First-principles data

WSeTe, 2D form, strained +1.2% along both in-plane axes
functional: Stillinger-Weber (force field)
lowest Γ-point phonon frequency excluding acoustic modes (imaginary reported as negative): 130.4 cm⁻¹

2H-MoTe2 (space group P63/mmc), at 0.5 gigapascals
functional: LDA (VWN)
hole eff. mass (directional harmonic avg.): 1.471 m_e

CoCu2Ga (space group P4mm)
functional: DFT (PBEsol)
mean density of states in a window of roughly ±0.2 eV centred on E_F: 0.531 states/eV per atom
Fermi velocity averaged over the Fermi surface: 3.753 10⁵ m/s
degree of spin polarisation around E_F: 9.82 %
maximum spin magnetic moment on a single atom: 0.279 Bohr magnetons

KLaNb2Se6 (space group P4/mmm)
functional: DFT (PBE)
density: 5.288 g/cc
mean NN distance: 2.734 angstrom
a-axis lattice constant: 5.098 angstrom
c-axis length: 10.12 angstrom
mean Nb-site bond distance (CN = 6): 2.553 angstrom

ordered Ba0.5Sr0.5ZrO3 (space group Pmm2), -1.5% uniaxial deformation along [001]
functional: DFT (PBEsol)
average transverse strain: 0.321 %

VNb2CN2 (space group P-6m2)
functional: SCAN
remark: doubtful: it includes the strain energy of another functional's geometry
enthalpy of formation: -0.9 eV atom⁻¹

YAP (YAlO3)
functional: MACE-MPA-0 (machine-learned potential)
V/N: 10 Å³/atom
experiment: YAlO3 (P63/mmc): volume = 12.34 Å³/atom (diffraction)

In2Ga5As7 (space group P1), biaxially strained by +1.2% in the (100) plane
functional: r2SCAN meta-GGA
V/N: 25 Å³/atom

MgCd2PAs (space group P3m1)
functional: DFT-LDA
enthalpy of formation: -0.2 eV atom⁻¹

CeLaZn4 (space group Imm2), biaxially strained by +1.5% in the (001) plane
functional: DFT (PBEsol)
V/N: 21 Å³/atom

1T-SnSSe, biaxially strained by +0.75% in the (0001) plane
functional: HSE06@PBE
calculated electronic band gap: 1.4 eV
experiment: SnSSe (alloy, P-3m1): band gap = 1.59 eV (nanostructure, diffuse reflectance)

InS (space group Fm-3m)
functional: DFT (PBE)
mean density of states in a window of roughly ±0.4 eV centred on E_F: 0.438 states/eV per atom

MgZnTe2 (space group P-4m2), +2% biaxial strain in the (001) plane
functional: DFT (PBEsol)
strain energy E_s: 3.499 meV per atom
⟨σ_∥⟩ (tension positive): 0.908 GPa

ordered Si2Ge0.5Sn0.5C (space group Pm), biaxially strained by +4.5% in the (100) plane
functional: r2SCAN+SOC
mean density of states in a window of roughly ±0.2 eV centred on E_F: 0.201 states/eV per atom

HfNi2Si2 (space group I4/mmm), at 9 gigapascals
functional: DFT (PBE)
a-axis lattice constant: 3.686 angstrom
c-axis length: 9.585 angstrom
density: 8.978 g/cc
mean NN distance: 2.356 angstrom
distance from nickel to the closest atom in its first coordination shell: 2.235 angstrom
largest Ni–ligand distance in the first coordination shell: 2.235 angstrom

Ga2AlAs3 (space group P3m1)
functional: PBEsol+D3
hole eff. mass (directional harmonic avg.): 0.127 m_e
Hill-averaged shear modulus G_H: 41.52 GPa
VRH Young's modulus: 104.6 GPa
C11: 135.9 GPa
C12: 45.05 GPa